Simulation summary

La2S2Te (space group I4/mmm), at 4 GPa by PBEsol (remark: doubtful) => orientationally averaged electronic relative permittivity ε_r,∞ 10.41, isotropically averaged refractive index n(λ → ∞) 3.227
zinc-blende ZnTe by PBE+D3(BJ) => orientationally averaged electronic relative permittivity ε_r,∞ 8.864 [measured: electronic permittivity = 7.28 (sphalerite)]
ordered KTa0.5Nb0.5O3 (space group Fm-3m) by r2SCAN => orientationally averaged electronic relative permittivity ε_r,∞ 5.309, isotropically averaged refractive index n(λ → ∞) 2.304, double refraction (n_e − n_o) 0.000 [measured: KTa0.5Nb0.5O3 (alloy): refractive index = 2.275 (film, at 488 nm)]
alpha-LiAlO2 (space group R-3m), -1.2% biaxial strain in the (0001) plane by LDA => orientationally averaged electronic relative permittivity ε_r,∞ 3.098, isotropically averaged refractive index n(λ → ∞) 1.760, double refraction (n_e − n_o) -0.046 [measured: unstrained LiAlO2 (orthorhombic, Pna21): refractive index = 1.615 (at 589 nm, greatest principal value)]
ordered MoS1.25Se0.75 (space group P3m1) by r2SCAN+D3(BJ) (remark: doubtful) => orientationally averaged electronic relative permittivity ε_r,∞ 12.41, isotropically averaged refractive index n(λ → ∞) 3.523
RbZnCO3F (space group P-6m2) by LDA (remark: doubtful) => orientationally averaged electronic relative permittivity ε_r,∞ 3.146, isotropically averaged refractive index n(λ → ∞) 1.774
ZnSiN2 (space group R3m) by PBE+D3(BJ) (remark: doubtful) => orientationally averaged electronic relative permittivity ε_r,∞ 6.024
4H-SiC (space group P63mc), started as P63mc (form 1) by PBE => orientationally averaged electronic relative permittivity ε_r,∞ 7.085, isotropically averaged refractive index n(λ → ∞) 2.662, double refraction (n_e − n_o) 0.054 [measured: electronic permittivity = 6.78 (4H, along c), refractive index = 2.698 (4H, at 498 nm); SiC (4-layer polytype, P63mc): size of the birefringence = 0.0543 (doped, at 584 nm, interference fringes in a prism)]